First-principles data

* Al$_{2}$AsGa$_{2}$N$_{3}$ [P3m1], at 20 GPa: PET-MAD-S 1.6 (machine-learned potential) (remark: without LO-TO splitting) highest optical phonon frequency at Γ 779 1/cm
* Cs$_{2}$O$_{8}$S$_{2}$Sn [R$\bar{3}$m]: r²SCAN (remark: without LO-TO splitting) highest optical phonon frequency at Γ 1167 1/cm
* TaRuCo [P63/mmc]: LDA (remark: without LO-TO splitting) highest optical phonon frequency at Γ 279 1/cm
* Ag$_{2}$Ga$_{2}$GeO$_{6}$ [C2/m], at 3 GPa: r²SCAN (remark: without LO-TO splitting) highest optical phonon frequency at Γ 683 1/cm
* Ca$_{2}$CdTe$_{3}$ [P$\bar{3}$m1]: r²SCAN+D4 (remark: without LO-TO splitting) highest optical phonon frequency at Γ 225 1/cm
* Al$_{2}$TaW$_{5}$ [P$\bar{4}$m2]: PBEsol (remark: without LO-TO splitting) highest optical phonon frequency at Γ 346 1/cm
* Cu$_{2}$HgSe$_{2}$Te$_{2}$Zr [Fmm2], +1% biaxial strain in the (100) plane: PET-OMat-S (machine-learned potential) (remark: without LO-TO splitting) highest optical phonon frequency at Γ 242 1/cm
* CuRhW$_{2}$ [Pmm2]: PBEsol (remark: without LO-TO splitting) highest optical phonon frequency at Γ 234 1/cm
* Hg$_{4}$S$_{3}$Se [Pmn2$_{1}$]: PET-OMat-S (machine-learned potential) (remark: without LO-TO splitting) highest optical phonon frequency at Γ 253 1/cm
* Sn3TeSe5 [R3]: optPBE-vdW (remark: without LO-TO splitting) highest optical phonon frequency at Γ 221 1/cm
* Ga$_{2}$PtSiSr [I4mm]: PBEsol (remark: without LO-TO splitting) highest optical phonon frequency at Γ 330 1/cm
* CaNbP [P4/nmm]: PBEsol (remark: without LO-TO splitting) highest optical phonon frequency at Γ 319 1/cm
* Ga$_{2}$InN$_{4}$Sc [P3m1], at 3 GPa: r²SCAN (remark: without LO-TO splitting) highest optical phonon frequency at Γ 709 1/cm
* γ-O$_{2}$Te [P2$_{1}$2$_{1}$2$_{1}$], -2.4% uniaxial strain along [100]: r²SCAN (remark: without LO-TO splitting) highest optical phonon frequency at Γ 813 1/cm; vs measured: unstrained O2Te (P43212): highest zone-centre phonon = 786 cm⁻¹ (single crystal, 85 K, Raman scattering)
* F$_{7}$KLa$_{2}$ [Cmmm]: r²SCAN (remark: without LO-TO splitting) highest optical phonon frequency at Γ 470 1/cm
* ilmenite-type O$_{3}$TiZn, -1.2% biaxial strain in the (0001) plane: SG4 (remark: without LO-TO splitting) highest optical phonon frequency at Γ 703 1/cm